DFT results

NbSe3 in P21/m by PBE0 → formation energy per atom -0.8 eV per atom
alpha-Ag₃VO₄ by revPBE → formation energy per atom -1.0 eV per atom
SrSn₂Se₄ in Fdd2 by vdW-DF3-opt2 (remark: it relaxed far from the starting structure) → formation energy per atom -0.8 eV per atom
K2AgVS4 in Fddd by PBE0 → formation energy per atom -1.1 eV per atom
covellite CuS in P63/mmc by r²SCAN → formation energy per atom -0.3 eV per atom [experiment: formation enthalpy -53.1 kJ/mol (298 K)]
HfRh in Pm-3m by PET-MAD (a learned potential that was trained on r2SCAN), at its own relaxed structure and not DFT's → formation energy per atom -0.9 eV per atom [experiment: formation enthalpy -191.6 kJ/mol (experimental value quoted from Topor and Kleppa)]
Sn4As3 in R-3m by LAK → formation energy per atom 0.1 eV per atom
C14 ScMn₂ in P6₃/mmc by vdW-DF-cx → formation energy per atom -0.2 eV per atom
Nb3Se5Cl7 in P21/m by rev-vdW-DF2 → formation energy per atom -1.1 eV per atom
half-Heusler ErPdBi by SCAN → formation energy per atom -1.1 eV per atom
α-SnO in P4/nmm by vdW-DF2 → formation energy per atom -1.5 eV per atom [experiment: formation enthalpy -68.4 kcal/mol (single crystal, 298 K)]
AlB2-type MnB2 in P6/mmm by rev-vdW-DF2 → formation energy per atom -0.3 eV per atom [experiment: formation enthalpy -63.4 kJ/mol (at 298 K, by high-temperature solution calorimetry)]
Re2Al in I4/mmm by B3LYP → formation energy per atom -0.4 eV per atom
Ba₄Ru₃O₁₀ in Cmce by HSEsol → formation energy per atom -2.1 eV per atom
CeSi in Pnma by revPBE → formation energy per atom -0.7 eV per atom
CeNiC₂ in Amm2 by DFT-LDA → formation energy per atom -0.3 eV per atom